Calculated properties

| crystal | space group | system | experiment | method | cell volume per atom [Å^3/atom] |
|---|---|---|---|---|---|
| RbKLi2O2 | P4/nmm | - | - | r2SCAN | 14 |
| Rb4CaBr6 | R-3c | - | - | r²SCAN+rVV10 | 37 |
| Y7Pt3 | P63mc | - | - | r2SCAN | 27 |
| NdAlTeO6 | P-31c | - | - | r²SCAN+rVV10 | 12 |
| HfNF | P21/c | - | - | r²SCANh | 12 |
| LiNb2O4 | Pnnm | - | - | PBE | 12 |
| yttrium borate | Cm | spin-paired calculation | YBO3 (Cmcm): volume 10.89 Å³/atom (diffraction) | r2SCAN | 11 |
| KMn2SnO6 | Ama2 | - | - | r²SCAN+rVV10 | 15 |
| potassium hexafluoroaluminate | I4/m | - | - | HSE06 | 16 |
| Li2RhF7 | P42/m | - | - | PBE | 17 |
| TaNi6Al | P63/mmc | spin-paired calculation | - | r²SCAN+rVV10 | 11 |
| Ba4NI2Cl3 | C2 | - | - | r²SCAN+rVV10 | 37 |
| Ba3NiPuO6 | R-3c | - | - | r2SCAN | 16 |
| La2CuFeO6 | R-3 | - | - | r²SCAN+U | 12 |
| Li4Pt5O12 | C2/c | - | - | r2SCAN | 11 |
| Li3Fe(PO4)2 | C2/m | - | - | r²SCAN+U | 10 |
| KLuSe2 | I41/amd | spin-paired calculation | - | r2SCAN | 27 |
| CaNiSn | I41md | - | - | r2SCAN | 23 |
| LiOH·H2O | C2/m | - | - | optB86b-vdW | 9 |
| RbCuCd3S4 | R3m | - | - | r2SCAN | 24 |
| antimony phosphate | Fddd | - | - | r2SCAN | 20 |
| TiNbSi | P-62m | - | - | r2SCAN | 16 |
| Zr3Si2OS3 | P4/nmm | - | - | PBE | 16 |
| HfTi3Ni4 | Pm | - | - | r2SCAN | 14 |
| magnesium bromate | P-3 | - | - | r2SCAN | 14 |
| octasulfur monoxide | Cmc21 | - | S8O (Pca21): volume 23.66 Å³/atom (diffraction) | r²SCAN+D4 | 26 |
| CoFeReO6 | P42nm | - | - | r²SCAN+U | 11 |
| Sr2RhAg | Fm-3m | - | - | r2SCAN | 26 |
| Hf2Sn3O10 | C2/m | - | - | r2SCAN | 12 |
| Zr3Te4 | R-3m | - | - | r²SCAN+rVV10 | 27 |
| PrCo4Ni | P-6m2 | - | - | r2SCAN | 14 |
| rock-salt rubidium fluoride | Fm-3m | - | volume 22.43 Å³/atom (diffraction) | PBE | 24 |